Computed values

tetragonal Cr5Ge3 in I4/mcm, #140; revPBE+D3; formation energy -0.08 eV/atom
hexagonal GaN; DFT (r2SCAN); average volume per atom 11.4 Å^3/atom [experiment: volume 11.52 Å³/atom (diffraction)]